Computed values

LiBrO4·3H2O (P63mc, no. 186) was studied in r²SCAN+rVV10, where its mean Bader basin volume (Li) equals 3.0 Å³, its mean Bader basin volume (H) equals 1.9 Å³, its mean Bader basin volume (Br) equals 9.5 Å³ and its mean Bader basin volume (O) equals 16.1 Å³. Within r2SCAN, Nb1 V4 W3 (Pmmm, no. 47) is found to have a states at the Fermi level of 1.09 per eV per atom. Hf1 Sc1 Zn4 (Pmmm, no. 47) was studied in r2SCAN, where its mean Bader charge (Sc) equals 1.51 e, its mean Bader charge (Hf) equals 1.33 e and its mean Bader charge (Zn) equals -0.71 e. Within r2SCAN, hcp Sm (P63/mmc) is found to have a shear modulus of 21.5 GPa, a Young's modulus of 53.4 GPa, a Poisson ratio of 0.24, a density of 7.18 g/cm³, a hydrostatic bulk modulus of 34.9 GPa and a universal anisotropy index of 0.04. When Sm (P63/mmc) is measured, the density is 7.353 g/cm³ (β (hcp), 723 K). When Sm (R-3m) is measured, the Poisson's ratio is 0.274 (polycrystal, 295 K) and the bulk modulus is 37.8 GPa (CRC handbook value). When Sm (trigonal, R-3m) is measured, the shear modulus is 19.5 GPa. When Sm (α-Sm, R-3m) is measured, the Young's modulus is 49.7 GPa. Within r2SCAN, TbCoC2 (Amm2) is found to have a mean interband ε2 from 800 to 2500 nm of 17. As1 Hf1 Sb1 Ti1 (P-6m2, no. 187) was studied in r2SCAN, where its colour CIELAB (L*) equals 74, its colour CIELAB (a*) equals -1, its colour CIELAB (b*) equals 1 and its colour CIELAB (C*) equals 1. Within r²SCAN+U, In1 Np3 O12 Rb2 (C2/m, no. 12) is found to have a mean Bader charge (Rb) of 0.93 e, a mean Bader charge (In) of 2.06 e, a mean Bader charge (Np) of 2.91 e and a mean Bader charge (O) of -1.05 e. C5H5ClNO4Re (P21/c) was studied in r²SCAN+rVV10, where its energy above hull equals 242 meV/atom, its cohesive energy equals 5.04 eV/atom, its density equals 3.00 g/cm³ and its formation energy with spin-orbit coupling equals -0.579 eV/atom. Cu1 Pd6 W1 (P4/mmm, no. 123) was studied in r2SCAN, where its reflectance (450 nm) equals 67 %, its reflectance (550 nm) equals 70 %, its reflectance (633 nm) equals 70 % and its reflectance (650 nm) equals 69 %. rock-salt CeS was studied in r2SCAN, where its elastic constant (C11) equals 196 GPa, its elastic constant (C12) equals 14.6 GPa and its elastic constant (C44) equals 26.8 GPa. Within r2SCAN, Cu3 Ga1 Ge1 (Pmmn, no. 59) is found to have a nearest neighbours (Cu–Ge) of 2.39 Å and a nearest neighbours (Cu–Ga) of 2.45 Å. Ac2InSbO7 (Imma) was studied in r2SCAN, where its electrons per atom (filled shells, Ac 5f) equals 0.4, its band centre from the valence band top (filled shells, Ac 5f) equals -1.97 eV, its electrons per atom (filled shells, Sb 5s) equals 0.7, its band centre from the valence band top (filled shells, Sb 5s) equals -7.73 eV, its electrons per atom (filled shells, Sb 5p) equals 1.1 and its band centre from the valence band top (filled shells, Sb 5p) equals -4.31 eV.